DFT results

r2SCAN+rVV10 gives C12H10Br2FeN2O6 (space group P21/c, no. 14) a dE_g/dP of -46.1 meV/GPa, a theoretical band-gap deformation potential dE_g/d ln V of 1.07 eV, a theoretical volume deformation potential of the minimum direct band gap of 1.09 eV, a logarithmic volume derivative of the magnetic moment of -0.14 and a B of 23.3 GPa.

r2SCAN predicts that the lanthanum copper magnesium sulfide LaCuMg2S4 (space group Cmcm, no. 63) has a dE_g/dP of -7.6 meV/GPa, a theoretical band-gap deformation potential dE_g/d ln V of 0.60 eV, a theoretical volume deformation potential of the minimum direct band gap of 0.02 eV and a B of 79.5 GPa.

Experiment gives HfS2 (P-3m1) a bulk modulus of 31.9 GPa. r2SCAN+rVV10 gives hafnium disulfide (space group R-3m, no. 166) a dE_g/dP of -164 meV/GPa, a theoretical band-gap deformation potential dE_g/d ln V of 4.73 eV, a theoretical volume deformation potential of the minimum direct band gap of 1.89 eV and a B of 28.8 GPa.

r2SCAN+rVV10 predicts that RbKAgBi intermetallic (space group Amm2, no. 38) has a dE_g/dP of 166 meV/GPa, a theoretical band-gap deformation potential dE_g/d ln V of -2.95 eV, a theoretical volume deformation potential of the minimum direct band gap of -2.34 eV and a B of 17.8 GPa.

r2SCAN gives the potassium palladium sulfide K2Pd3S4 (space group Fddd, no. 70) a dE_g/dP of -14.7 meV/GPa, a theoretical band-gap deformation potential dE_g/d ln V of 0.37 eV, a theoretical volume deformation potential of the minimum direct band gap of 0.52 eV and a B of 25.2 GPa.

r2SCAN predicts that the lead bismuth tantalum oxide PbBi2Ta2O9 (space group Cmcm, no. 63) has a dE_g/dP of -12.6 meV/GPa, a theoretical band-gap deformation potential dE_g/d ln V of 1.27 eV, a theoretical volume deformation potential of the minimum direct band gap of -1.19 eV and a B of 101 GPa.

r2SCAN gives BeSrPF (space group P4/nmm, no. 129) a dE_g/dP of -11.5 meV/GPa, a theoretical band-gap deformation potential dE_g/d ln V of 0.84 eV, a theoretical volume deformation potential of the minimum direct band gap of 0.84 eV and a B of 73.3 GPa.

r2SCAN+rVV10 gives C8H14O12Zn (space group P-1) a dE_g/dP of -87.1 meV/GPa, a theoretical band-gap deformation potential dE_g/d ln V of 2.08 eV, a theoretical volume deformation potential of the minimum direct band gap of 1.98 eV and a B of 23.8 GPa.

r2SCAN predicts that the barium tin oxide BaSn3O4 (space group P-62c, no. 190) has a dE_g/dP of -34.3 meV/GPa, a theoretical band-gap deformation potential dE_g/d ln V of 1.30 eV, a theoretical volume deformation potential of the minimum direct band gap of 1.30 eV and a B of 38.0 GPa.

r2SCAN gives Ca3C3Cl2 (space group Cmcm, no. 63) a dE_g/dP of -2.1 meV/GPa, a theoretical band-gap deformation potential dE_g/d ln V of 0.13 eV, a theoretical volume deformation potential of the minimum direct band gap of -0.15 eV and a B of 61.6 GPa.

r2SCAN+U gives the calcium lanthanum iron oxide CaLa2FeO6 (space group C2/m, no. 12) a dE_g/dP of -15.6 meV/GPa, a theoretical band-gap deformation potential dE_g/d ln V of 2.01 eV, a theoretical volume deformation potential of the minimum direct band gap of 1.38 eV, a logarithmic volume derivative of the magnetic moment of 0.22 and a B of 129 GPa.

r2SCAN+U predicts that the zinc iron aluminum oxide Zn3Fe2Al4O12 (space group C2/m, no. 12) has a dE_g/dP of -6.5 meV/GPa, a theoretical band-gap deformation potential dE_g/d ln V of 1.30 eV, a logarithmic volume derivative of the magnetic moment of 0.03 and a B of 201 GPa.

r2SCAN+rVV10 gives ThSe2I2 (space group C2/m, no. 12) a dE_g/dP of -133 meV/GPa, a theoretical band-gap deformation potential dE_g/d ln V of 1.70 eV, a theoretical volume deformation potential of the minimum direct band gap of 1.64 eV and a B of 12.8 GPa.

r2SCAN gives Cr4Se3S3 (space group R3, no. 146) a dE_g/dP of -0.1 meV/GPa, a theoretical band-gap deformation potential dE_g/d ln V of 0.01 eV, a theoretical volume deformation potential of the minimum direct band gap of 0.01 eV, a logarithmic volume derivative of the magnetic moment of 0.45 and a B of 66.6 GPa.

r2SCAN+rVV10 predicts that C28H22N4O2 (space group P-1) has a dE_g/dP of -89.6 meV/GPa, a theoretical band-gap deformation potential dE_g/d ln V of 1.04 eV, a theoretical volume deformation potential of the minimum direct band gap of 1.07 eV and a B of 11.6 GPa.

In the lab, ZrO2 (P21/c) shows a bulk modulus of 159 GPa (powder, 298 K, synchrotron X-ray diffraction under hydrostatic pressure). r2SCAN gives anatase-type zirconia (space group I41/amd, no. 141) a dE_g/dP of 11.8 meV/GPa, a theoretical band-gap deformation potential dE_g/d ln V of -2.17 eV, a theoretical volume deformation potential of the minimum direct band gap of -2.50 eV and a B of 184 GPa.

r2SCAN+rVV10 predicts that SrMn2Sb2 (space group P-3m1) has a dE_g/dP of -48.6 meV/GPa, a theoretical band-gap deformation potential dE_g/d ln V of 2.25 eV, a theoretical volume deformation potential of the minimum direct band gap of 1.84 eV, a logarithmic volume derivative of the magnetic moment of 0.21 and a B of 46.3 GPa.

In experiments on NaBrO3 (P213), the bulk modulus is 30.8 GPa (298 K, adiabatic). r2SCAN gives sodium bromate (space group P213, no. 198) a dE_g/dP of -23.7 meV/GPa, a theoretical band-gap deformation potential dE_g/d ln V of 0.77 eV, a theoretical volume deformation potential of the minimum direct band gap of 0.75 eV and a B of 32.6 GPa.

r2SCAN+rVV10 gives the rubidium gold bromide RbAuBr3 (space group C2/m, no. 12) a dE_g/dP of -293 meV/GPa, a theoretical band-gap deformation potential dE_g/d ln V of 5.30 eV, a theoretical volume deformation potential of the minimum direct band gap of 5.23 eV and a B of 18.1 GPa.

r2SCAN+rVV10 predicts that C26H28N6 (space group P-1, no. 2) has a dE_g/dP of -84.1 meV/GPa, a theoretical band-gap deformation potential dE_g/d ln V of 0.97 eV, a theoretical volume deformation potential of the minimum direct band gap of 0.91 eV and a B of 11.5 GPa.

r2SCAN+rVV10 predicts that Cs3SbO3 (space group P213) has a dE_g/dP of 66.8 meV/GPa, a theoretical band-gap deformation potential dE_g/d ln V of -1.51 eV, a theoretical volume deformation potential of the minimum direct band gap of -1.86 eV and a B of 22.6 GPa.

r2SCAN+U predicts that V3P4O16 (space group P21/c, no. 14) has a dE_g/dP of 3.9 meV/GPa, a theoretical band-gap deformation potential dE_g/d ln V of -0.18 eV, a theoretical volume deformation potential of the minimum direct band gap of 0.12 eV, a logarithmic volume derivative of the magnetic moment of 0.21 and a B of 47.2 GPa.

r2SCAN gives CaY2SnO6 (space group R3) a dE_g/dP of 42.4 meV/GPa, a theoretical band-gap deformation potential dE_g/d ln V of -5.67 eV, a theoretical volume deformation potential of the minimum direct band gap of -5.93 eV and a B of 134 GPa.

r2SCAN+U predicts that SrGaMoO5 (space group C2/c) has a dE_g/dP of -23.7 meV/GPa, a theoretical band-gap deformation potential dE_g/d ln V of 2.66 eV, a theoretical volume deformation potential of the minimum direct band gap of -0.10 eV, a logarithmic volume derivative of the magnetic moment of 0.06 and a B of 112 GPa.